{"formula": "V5W4", "sg": "P-3m1", "xc": "PET-OMat-S (machine-learned potential)", "cell volume per atom [Å³ per atom]": 15}
{"formula": "CPbZr3", "sg": "Cmcm", "case": "under biaxial strain of -0.8% in the (010) plane", "xc": "r²SCAN", "density of states within about 0.2 eV of the Fermi energy [states/eV per atom]": 0.446, "strain-induced change in total energy [meV atom⁻¹]": 1.411, "average in-plane stress (tensile positive) [GPa]": -1.366}
{"formula": "AgBiTe2", "sg": "I-42d", "xc": "PET-OMat-S (machine-learned potential)", "cell volume per atom [Å³ per atom]": 39, "expt.": "AgBiTe2 (P-3m1): volume = 29.89 Å³/atom (diffraction)"}
{"formula": "AgGaGeSe4", "sg": "I-4", "xc": "MACE-MPA-0 (machine-learned potential)", "c44 [GPa]": 22.68, "isotropic Poisson ratio (VRH)": 0.282, "longitudinal sound speed in the polycrystalline material [km s⁻¹]": 3.155, "aggregate shear-wave velocity VS [km s⁻¹]": 1.738, "elastic Debye temperature θD [K]": 194.0}